Calculated properties

Task: estimate the PBE+rVV10L result for HfTiNbVO8 (space group Cm) (remark: doubtful: it includes the strain energy of another functional's geometry).
Answer: enthalpy of formation -2.94 eV per atom

Task: estimate the DFT (r2SCAN) result for M'-lutetium tantalate.
Answer: enthalpy of formation -3.53 eV per atom

Q: What does LAK give for InAsSb2Se2Te4 (space group Imm2) (remark: doubtful: it includes the strain energy of another functional's geometry)?
A: The enthalpy of formation is 0.15 eV per atom.

Task: estimate the DFT (PBEsol) result for trigonal Hf₃CN₂ (space group P3̄m1) (remark: doubtful: it includes the strain energy of another functional's geometry).
Answer: enthalpy of formation -1.80 eV per atom

Task: estimate the DFT-LDA result for BaSrHfZrO6 (space group Cm).
Answer: enthalpy of formation -3.85 eV per atom

Q: What does DFT (PBEsol) give for KYSO (space group P2/m)?
A: The enthalpy of formation is -2.26 eV per atom.

Task: estimate the SevenNet-0 (machine-learned potential) result for orthorhombic dinickel germanide (Ni₂Ge) (space group Pnma).
Answer: enthalpy of formation -0.33 eV per atom
Experiment gives it a formation enthalpy of -26.3 kcal/mol, or -0.38 eV/atom (298 K).

Task: estimate the DFT (PBEsol) result for monoclinic Hf₆CoNi₃Si₆ (space group Cm).
Answer: enthalpy of formation -0.93 eV per atom

Task: estimate the DFT-LDA result for a freestanding sheet of monoclinic ordered Hf₀.₈Zr₀.₂S₂ (space group C2/m) (1 monolayer) (remark: doubtful: it includes the strain energy of another functional's geometry).
Answer: enthalpy of formation -1.74 eV per atom

Task: estimate the DFT (PBE) result for B2 RuTi (space group Pm3̄m).
Answer: enthalpy of formation -0.75 eV per atom
When it is measured, the formation enthalpy is -154 kJ/mol (by calorimetry).

Task: estimate the DFT (PBE) result for rhombohedral Co₆PdPtSi₈ (space group R3).
Answer: enthalpy of formation -0.47 eV per atom

Q: What does DFT (PBEsol) give for monoclinic Li₂CS₂O (space group Cc)?
A: The enthalpy of formation is -0.96 eV per atom.

Q: What does DFT (PBEsol) give for rhombohedral Li₂SbNbO₆ (space group R3̄)?
A: The enthalpy of formation is -2.17 eV per atom.

Task: estimate the MACE-MPA-0 (machine-learned potential) result for triclinic Hg₂Mg₃ZnSe₆ (space group P1).
Answer: enthalpy of formation -0.81 eV per atom

Q: What does PET-OMAD-S (machine-learned potential) give for Bi4Se4I3Br (space group Pm)?
A: The enthalpy of formation is -0.53 eV per atom.

Task: estimate the PW91 result for monoclinic Pt₃NiSi₄ (space group Pm) (remark: doubtful: it includes the strain energy of another functional's geometry).
Answer: enthalpy of formation -0.57 eV per atom